Computed values

r²SCAN gives LaY2Al9 intermetallic [R-3m, rhombohedral] a mean atomic volume of 19.9 Å3/atom.

r²SCAN gives Li2AuSn intermetallic [F-43m, cubic] a mean atomic volume of 17.0 Å3/atom. When it is measured, the volume is 16.68 Å³/atom (diffraction).

r²SCAN predicts that HfBi intermetallic [Cmcm, orthorhombic] has a mean atomic volume of 24.6 Å3/atom.

HSE06+D3 predicts that lithium strontium sulfide (Li2SrS2) [Pnma, orthorhombic] has a mean atomic volume of 17.9 Å3/atom.

r²SCAN+U gives titanium tantalum niobium oxide (Ti2TaNbO8) [P1, triclinic] a mean atomic volume of 11.3 Å3/atom.

HSE06 predicts that CuSbSeTe [P21/m, monoclinic] has a mean atomic volume of 26.8 Å3/atom.

r²SCAN+rVV10 gives BrCaCl4NaSn [Cm, monoclinic] a mean atomic volume of 29.6 Å3/atom.

r²SCAN+rVV10 gives Lu2SbTe [R-3m, rhombohedral] a mean atomic volume of 27.4 Å3/atom.

r²SCAN+rVV10 gives Cl3S3TiZr2 [P-1, triclinic] a mean atomic volume of 21.8 Å3/atom.

r²SCAN predicts that Ag2CdSiTe4 [I-4, tetragonal] has a mean atomic volume of 31.6 Å3/atom.

r²SCAN predicts that Chevrel-phase MgMo3Se4 [P-1] has a mean atomic volume of 20.9 Å3/atom.

r²SCANh gives GeISbSn4 [I-4m2, tetragonal] a mean atomic volume of 34.0 Å3/atom.

PBEsol predicts that antiperovskite BInSc3 [Pm-3m, cubic] has a mean atomic volume of 19.9 Å3/atom. Experimentally, it has a volume of 18.96 Å³/atom (diffraction).

r²SCAN predicts that iridium tin germanide (Ir3Sn2Ge) [P-62m, hexagonal] has a mean atomic volume of 19.0 Å3/atom.

r²SCAN+rVV10 predicts that Al2As4HgSi [I-4, tetragonal] has a mean atomic volume of 23.2 Å3/atom.

r²SCAN gives yttrium chromium sulfide (YCrS3) [Pnma, orthorhombic] a mean atomic volume of 19.1 Å3/atom.

r²SCAN+U+rVV10 predicts that lithium copper oxide (LiCuO2) [C2/m, monoclinic] has a mean atomic volume of 9.1 Å3/atom.

r²SCAN gives SrThTa2O8 [C2] a mean atomic volume of 13.5 Å3/atom.

r²SCANh gives Cu4Se3TeTi [R3m, rhombohedral] a mean atomic volume of 20.7 Å3/atom.

r²SCAN gives calcium niobium oxide (CaNbO3) [Pnma, orthorhombic] a mean atomic volume of 12.2 Å3/atom.

r²SCAN predicts that magnesium aluminum zirconium nitride (MgAl3ZrN5) [R3m, rhombohedral] has a mean atomic volume of 11.0 Å3/atom.

r²SCAN+rVV10 predicts that Ge3Te4 [R-3m, rhombohedral] has a mean atomic volume of 27.2 Å3/atom.

r²SCAN+rVV10 gives thallium barium tin telluride (Tl2BaSnTe4) [Ama2, orthorhombic] a mean atomic volume of 35.4 Å3/atom.

PBEsol gives V3GaB8 [P-6m2] a mean atomic volume of 8.4 Å3/atom.

r²SCAN+rVV10 gives F7MoNO [R3m, rhombohedral] a mean atomic volume of 13.1 Å3/atom.

r²SCAN+rVV10 predicts that WSeS [P-6] has a mean atomic volume of 20.2 Å3/atom.

r²SCAN+rVV10 predicts that Sb(BO3)(TeO3) [P31c] has a mean atomic volume of 12.4 Å3/atom.

r²SCAN predicts that Sc2Hf2C2NCl2 [P-3m1] has a mean atomic volume of 15.4 Å3/atom.

HSE06 gives Ca3HfLaO14Ta3 [R-3m, rhombohedral] a mean atomic volume of 13.3 Å3/atom.

r²SCAN predicts that niobium gallium silicide (NbGaSi) [I41/amd, tetragonal] has a mean atomic volume of 15.4 Å3/atom.

r²SCAN predicts that magnesium titanium tin nitride (Mg8TiSn7N16) [Pmc21, orthorhombic] has a mean atomic volume of 13.7 Å3/atom.

r²SCAN predicts that Hf3N16Sc8ZnZr4 [R3m, rhombohedral] has a mean atomic volume of 11.5 Å3/atom.